First-principles data

HSE06+D3(BJ) run on C12H16NiO2S8 in P-1, at 2 GPa finished: atomic volume = 10.6 Å^3/atom [experimental value: C12H16NiO2S8 (P-1) at ambient pressure: volume = 12.35 Å³/atom (150 K, diffraction)]
SevenNet-0+D3(BJ) (machine-learned potential) run on cubic Ca2AlTaO6 in Fm-3m finished: lowest zone-centre optic mode frequency (negative when imaginary) = -198.0 cm^-1